Formula & Symmetry & Case & Theory & Result & experimental value \\
\hline
rhombohedral IrTlLi6O6 & R-3m, no. 166 & - & r2SCAN meta-GGA & mean electron mass 7.60 m_e & - \\
BaDy2PdO5 & P4/mbm & - & r2SCAN meta-GGA & mean Bader basin volume (Ba) 22.0 Å³; mean Bader basin volume (Dy) 12.8 Å³; mean Bader basin volume (Pd) 15.8 Å³; mean Bader basin volume (O) 12.2 Å³ & - \\
rhombohedral ScBe2RbCl8 & R-3, no. 148 & - & r2SCAN+rVV10 & hole mass (in the ab plane) 4.0 m_e & - \\
monoclinic AuRbPSeS2 & C2/m, no. 12 & - & r2SCAN+rVV10 & mean electron mass 0.40 m_e & - \\
orthorhombic RhLa2 & Cmcm, no. 63 & - & r2SCAN meta-GGA & volume 29 Å³/atom & - \\
Pb4Bi2Te7 & R-3m & - & r2SCAN+rVV10 & energy above hull 6 meV/atom; cohesive energy 3.09 eV/atom; density 7.92 g/cm³; formation energy with spin-orbit coupling -0.315 eV/atom & - \\
KFeB4O6F3 & P21/c & - & r2SCAN+U & hole mass (along c) 19 m_e & - \\
hexagonal Ga7Ir5Y6 & P63/mcm, no. 193 & iridium-193 Mössbauer spectra & r2SCAN meta-GGA & mean isomer shift against Ir metal 0.25 mm/s & - \\
rhombohedral GaNi2Fe2 & R-3m, no. 166 & - & r2SCAN meta-GGA & electrons per atom (filled shells, Fe 3d) 6.7; band centre from the Fermi level (filled shells, Fe 3d) -2.99 eV; electrons per atom (filled shells, Ni 3d) 8.8; band centre from the Fermi level (filled shells, Ni 3d) -2.45 eV; electrons per atom (filled shells, Ga 4s) 1.3; band centre from the Fermi level (filled shells, Ga 4s) -7.89 eV & - \\
triclinic (2,2'-bipyridine)tetrachloroplatinum(IV) (PtC10N2H8Cl4) & P-1, no. 2 & - & r2SCAN+rVV10 & volume 13 Å³/atom & volume 12.78 Å³/atom (150 K, diffraction) \\
hexagonal Sn2Al3CuSc3 & P-62m, no. 189 & - & r2SCAN meta-GGA & plasma frequency 3.69 eV; rms Fermi velocity 4.67 ×10⁵ m/s; resistivity times mean free path 17.6 ×10⁻¹⁶ Ω m²; lowest plasma frequency 3.26 eV; highest plasma frequency 3.88 eV; resistivity times mean free path along best axis 16.1 ×10⁻¹⁶ Ω m² & - \\
GeTe2 & I-42d & - & r2SCAN+rVV10 & bulk modulus 16 GPa & - \\